Calculated properties

Formula & Space group & System & Theory & Remark & Result & experimental value \\
\hline
Fe3Si & Fm-3m & - & r2SCAN meta-GGA & - & cohesive energy E_coh 4.87 eV per atom & - \\
Ba₂GdInSe₅ & #36 & - & PBE+D3 & - & spin magnetic moment of Gd 6.89 μ_B & - \\
gadolinium monosilicide & #62 & - & rev-vdW-DF2 & - & spin magnetic moment of Gd 7.03 μ_B & - \\
olivine-type lithium nickel phosphate & - & - & revPBE & the highest of several in any direction & ωLO(Γ) 1093 cm-1 & - \\
BaSnS₂ & #14 & - & rVV10 & - & calculated energy gap 1.61 eV & band gap = 2.4 eV (monoclinic) \\
titanium monoboride & #62 & - & AM05 & - & unit cell dimension a 6.051 Å; b-axis length 3.033 Å; lattice parameter c 4.522 Å & a = 6.14, b = 3.06, c = 4.57 Å (polycrystal, Debye-Scherrer X-ray powder diffraction, on the paper's own axes) \\
TiRh & #123 & - & HSEsol & - & ΔHf -0.90 eV per atom & TiRh (phase not stated): formation enthalpy = -0.741 eV/atom (calorimetry at 1400 K, high-temperature mixing calorimetry) \\
ZrSeS & #156 & - & revPBE+D3 & - & ΔHf -1.48 eV per atom & - \\
tetragonal lithium yttrium tetrafluoride & - & - & B3LYP & - & ΔHf -4.11 eV per atom & - \\
rutile ZnF2 & P42/mnm & - & AM05 & - & stiffness matrix element C33 193 GPa; stiffness matrix element C44 34.1 GPa; stiffness matrix element C66 77.6 GPa & C33 = 192.2 GPa, C44 = 39.5 GPa, C66 = 80.7 GPa \\
rutile germanium(IV) oxide & - & - & optB88-vdW & - & incompressibility 216 GPa & bulk modulus = 259 GPa (tetragonal) \\
lead chlorapatite (Pb₅(PO₄)₃Cl) & - & - & HSEsol & - & optical permittivity ε_opt 4.00 & - \\
Zn2Mo3O8 & P63mc & on the r2SCAN+U structure & G0W0 from r2SCAN & - & calculated energy gap 2.90 eV & band gap = 1.9 eV \\
hexagonal InGaO₃ & #194 & - & PBE0 & - & unit cell dimension a 3.316 Å; lattice parameter c 12.043 Å & a = 3.31, c = 12.039 Å (database record of J. Inorg. Nucl. Chem. 30) \\
Rb₂Cu₂TiS₄ & #132 & - & r2SCAN meta-GGA & - & ΔHf -1.24 eV per atom & - \\
cadmium silicon diphosphide chalcopyrite & - & - & HSE06+D3 & - & stiffness matrix element C33 117 GPa; stiffness matrix element C44 59.5 GPa; stiffness matrix element C66 56.6 GPa & - \\
scheelite-type calcium molybdenum oxide & - & - & r2SCAN0 & - & ΔHf -2.70 eV per atom & formation enthalpy = -1546.8 kJ/mol (298 K) \\
2H-zinc monosulfide & - & - & r2SCAN meta-GGA & - & optical permittivity ε_opt 5.38 & ZnS (zincblende, F-43m): electronic permittivity = 5.07 \\
thallium selenide iodide & #128 & geometry optimized at the r²SCAN+rVV10 level & HSE06 with spin-orbit coupling & - & calculated min. direct gap 1.66 eV & band gap = 1.86 eV (tetragonal, direct) \\
NdIr2 & Fd-3m & - & r2SCAN0 & - & volume 18.3 A^3/atom & volume = 18.33 Å³/atom (diffraction) \\
full-Heusler Ru₂TiGe & - & - & PBE+D3 & - & ΔHf -0.75 eV per atom & - \\
Cr2GaC & P63/mmc & - & rev-vdW-DF2 & - & volume 11.0 A^3/atom & - \\
tetragonal bismuth(III) oxybromide & #129 & - & DFT-LDA & the highest polar mode's & Γ-point TO mode frequency 461 cm-1 & - \\
Pb₂NbO₂(SeO₃)₂Cl & #4 & - & DFT-LDA & - & ΔHf -1.68 eV per atom & - \\